Computed values

[PET-MAD-S 1.6 (machine-learned potential)] In2Ga4PSb5 [#156]: single-crystal elastic constant C44 = 21.91 GPa, νH = 0.273, theoretical Vickers hardness (Hv, empirical model) = 3.892 GPa, longitudinal acoustic velocity (polycrystalline average) = 3.913 km/s, polycrystalline shear wave velocity = 2.186 km/s, Debye temperature from elastic constants = 234.6 K
[PET-MAD-S 1.6 (machine-learned potential)] In2Ga3P2Sb3 [#160]: single-crystal elastic constant C44 = 25.74 GPa, νH = 0.272, theoretical Vickers hardness (Hv, empirical model) = 4.305 GPa, longitudinal acoustic velocity (polycrystalline average) = 4.178 km/s, polycrystalline shear wave velocity = 2.339 km/s, Debye temperature from elastic constants = 256.5 K
[PET-MAD-S 1.6 (machine-learned potential)] kesterite Ag2ZnSiS4: single-crystal elastic constant C44 = 15.25 GPa, νH = 0.390, longitudinal acoustic velocity (polycrystalline average) = 4.348 km/s, polycrystalline shear wave velocity = 1.848 km/s, Debye temperature from elastic constants = 226.1 K
[PET-MAD-S 1.6 (machine-learned potential)] CuAlBr4 [#82]: single-crystal elastic constant C44 = 12.77 GPa, νH = 0.221, longitudinal acoustic velocity (polycrystalline average) = 2.403 km/s, polycrystalline shear wave velocity = 1.437 km/s, Debye temperature from elastic constants = 153.2 K
[SevenNet-0 (machine-learned potential)] NaCdAsO4 [#82]: single-crystal elastic constant C44 = 19.08 GPa, νH = 0.317, longitudinal acoustic velocity (polycrystalline average) = 3.752 km/s, polycrystalline shear wave velocity = 1.941 km/s, Debye temperature from elastic constants = 250.3 K
[PET-OMat-S (machine-learned potential)] CoNi2Ge4 [#166]: single-crystal elastic constant C44 = 77.69 GPa, νH = 0.336, longitudinal acoustic velocity (polycrystalline average) = 5.074 km/s, polycrystalline shear wave velocity = 2.524 km/s, Debye temperature from elastic constants = 344.7 K
[PBEsol] HfFe4Ag [#216]: single-crystal elastic constant C44 = 113.0 GPa, largest single-site spin moment (m_max) = 1.750 μB, νH = 0.261, longitudinal acoustic velocity (polycrystalline average) = 5.282 km/s, polycrystalline shear wave velocity = 3.002 km/s, Debye temperature from elastic constants = 422.4 K
[r²SCAN] TiPdPb [F-43m]: single-crystal elastic constant C44 = 48.05 GPa, νH = 0.346, longitudinal acoustic velocity (polycrystalline average) = 4.226 km/s, polycrystalline shear wave velocity = 2.050 km/s, Debye temperature from elastic constants = 250.2 K
[EAM (force field)] Mo8Pd [#139]: single-crystal elastic constant C44 = 108.5 GPa, νH = 0.297, longitudinal acoustic velocity (polycrystalline average) = 6.161 km/s, polycrystalline shear wave velocity = 3.310 km/s, Debye temperature from elastic constants = 439.2 K
[MACE-MPA-0 (machine-learned potential)] Fe3Co4Mn3 [P3m1]: single-crystal elastic constant C44 = 64.45 GPa, νH = 0.265, longitudinal acoustic velocity (polycrystalline average) = 5.366 km/s, polycrystalline shear wave velocity = 3.036 km/s, Debye temperature from elastic constants = 458.0 K
[MACE-MPA-0 (machine-learned potential)] ScNbCu4Ga2 [#123]: single-crystal elastic constant C44 = 66.06 GPa, νH = 0.339, longitudinal acoustic velocity (polycrystalline average) = 4.474 km/s, polycrystalline shear wave velocity = 2.208 km/s, Debye temperature from elastic constants = 301.7 K
[SevenNet-l3i5 (machine-learned potential)] Zr6RuSi2 [#189], on the lattice of Zr6RuGa2: single-crystal elastic constant C44 = 45.37 GPa, νH = 0.331, longitudinal acoustic velocity (polycrystalline average) = 4.896 km/s, polycrystalline shear wave velocity = 2.463 km/s, Debye temperature from elastic constants = 299.5 K
[PET-MAD-S 1.6 (machine-learned potential)] Cd2Zn6S5Te3 [#156]: single-crystal elastic constant C44 = 20.21 GPa, νH = 0.316, longitudinal acoustic velocity (polycrystalline average) = 4.232 km/s, polycrystalline shear wave velocity = 2.197 km/s, Debye temperature from elastic constants = 253.0 K
[SevenNet-0 (machine-learned potential)] Hf4C2AsSe [P-6m2]: single-crystal elastic constant C44 = 83.20 GPa, νH = 0.295, longitudinal acoustic velocity (polycrystalline average) = 4.682 km/s, polycrystalline shear wave velocity = 2.526 km/s, Debye temperature from elastic constants = 333.5 K
[MACE-MPA-0 (machine-learned potential)] NbTa7 [P4/mmm]: single-crystal elastic constant C44 = 31.68 GPa, νH = 0.422, longitudinal acoustic velocity (polycrystalline average) = 3.935 km/s, polycrystalline shear wave velocity = 1.449 km/s, Debye temperature from elastic constants = 185.8 K
[SevenNet-0 (machine-learned potential)] Ca5CrNi2O8 [#123]: single-crystal elastic constant C44 = 55.28 GPa, νH = 0.300, longitudinal acoustic velocity (polycrystalline average) = 7.114 km/s, polycrystalline shear wave velocity = 3.802 km/s, Debye temperature from elastic constants = 544.4 K
[SG4] Pt5ZnSi [#123]: single-crystal elastic constant C44 = 94.19 GPa, νH = 0.340, longitudinal acoustic velocity (polycrystalline average) = 4.566 km/s, polycrystalline shear wave velocity = 2.248 km/s, Debye temperature from elastic constants = 305.5 K
[r²SCAN] SrMnSn3 [#221], on the lattice of SrMnGa3: single-crystal elastic constant C44 = 18.03 GPa, largest single-site spin moment (m_max) = 1.948 μB, νH = 0.356, longitudinal acoustic velocity (polycrystalline average) = 4.946 km/s, polycrystalline shear wave velocity = 2.338 km/s, Debye temperature from elastic constants = 283.2 K
[MACE-MPA-0 (machine-learned potential)] NiCoSi [P4/nmm]: single-crystal elastic constant C44 = 16.58 GPa, νH = 0.402, longitudinal acoustic velocity (polycrystalline average) = 5.800 km/s, polycrystalline shear wave velocity = 2.350 km/s, Debye temperature from elastic constants = 350.4 K
[MACE-MPA-0 (machine-learned potential)] Ti2Ru [P-3m1]: single-crystal elastic constant C44 = 81.61 GPa, νH = 0.353, longitudinal acoustic velocity (polycrystalline average) = 5.862 km/s, polycrystalline shear wave velocity = 2.796 km/s, Debye temperature from elastic constants = 378.9 K
[MACE-MPA-0 (machine-learned potential)] LaHfNbO6 [P312]: single-crystal elastic constant C44 = 48.13 GPa, νH = 0.321, longitudinal acoustic velocity (polycrystalline average) = 5.607 km/s, polycrystalline shear wave velocity = 2.881 km/s, Debye temperature from elastic constants = 392.7 K
[MACE-MPA-0 (machine-learned potential)] Ni2AgAl4 [#166]: single-crystal elastic constant C44 = 29.58 GPa, νH = 0.320, longitudinal acoustic velocity (polycrystalline average) = 5.110 km/s, polycrystalline shear wave velocity = 2.631 km/s, Debye temperature from elastic constants = 345.5 K
[PET-OMat-S (machine-learned potential)] YPd2Al3 [#191]: single-crystal elastic constant C44 = 61.10 GPa, νH = 0.278, longitudinal acoustic velocity (polycrystalline average) = 5.653 km/s, polycrystalline shear wave velocity = 3.133 km/s, Debye temperature from elastic constants = 398.5 K
[PET-MAD-S 1.6 (machine-learned potential)] Hf2Ti2MoIr3 [I-4m2]: single-crystal elastic constant C44 = 81.09 GPa, νH = 0.326, longitudinal acoustic velocity (polycrystalline average) = 4.506 km/s, polycrystalline shear wave velocity = 2.292 km/s, Debye temperature from elastic constants = 301.8 K
[SevenNet-l3i5 (machine-learned potential)] Ti2NbCo6Ni3 [R3m]: single-crystal elastic constant C44 = 50.13 GPa, νH = 0.360, longitudinal acoustic velocity (polycrystalline average) = 5.526 km/s, polycrystalline shear wave velocity = 2.588 km/s, Debye temperature from elastic constants = 381.0 K
[PBEsol] α-CsPbBr3: single-crystal elastic constant C44 = 4.05 GPa, νH = 0.322, longitudinal acoustic velocity (polycrystalline average) = 2.643 km/s, polycrystalline shear wave velocity = 1.356 km/s, Debye temperature from elastic constants = 131.8 K [measured: C44 = 2.45 GPa (at 420 K, by inelastic neutron scattering, on a single crystal)]
[HSE06] LiHfIrSn [F-43m]: single-crystal elastic constant C44 = 118.1 GPa, νH = 0.267, longitudinal acoustic velocity (polycrystalline average) = 4.726 km/s, polycrystalline shear wave velocity = 2.665 km/s, Debye temperature from elastic constants = 347.6 K
[r²SCAN] Ni3AuC [#221]: single-crystal elastic constant C44 = 57.54 GPa, largest single-site spin moment (m_max) = 0.289 μB, νH = 0.354, longitudinal acoustic velocity (polycrystalline average) = 5.255 km/s, polycrystalline shear wave velocity = 2.495 km/s, Debye temperature from elastic constants = 374.7 K
[SevenNet-l3i5 (machine-learned potential)] GdGa2Sb [P4/mmm]: single-crystal elastic constant C44 = 20.02 GPa, νH = 0.375, longitudinal acoustic velocity (polycrystalline average) = 3.223 km/s, polycrystalline shear wave velocity = 1.442 km/s, Debye temperature from elastic constants = 170.4 K
[SevenNet-l3i5 (machine-learned potential)] WRu4 [I4/m]: single-crystal elastic constant C44 = 134.4 GPa, νH = 0.367, longitudinal acoustic velocity (polycrystalline average) = 5.481 km/s, polycrystalline shear wave velocity = 2.512 km/s, Debye temperature from elastic constants = 346.3 K
[PET-OMAD-S (machine-learned potential)] chalcopyrite CuAlS2: single-crystal elastic constant C44 = 46.29 GPa, νH = 0.333, longitudinal acoustic velocity (polycrystalline average) = 6.076 km/s, polycrystalline shear wave velocity = 3.043 km/s, Debye temperature from elastic constants = 387.4 K
[EAM (force field)] Fe3Co4Pd3 [#156]: single-crystal elastic constant C44 = 43.62 GPa, νH = 0.354, longitudinal acoustic velocity (polycrystalline average) = 4.798 km/s, polycrystalline shear wave velocity = 2.282 km/s, Debye temperature from elastic constants = 328.2 K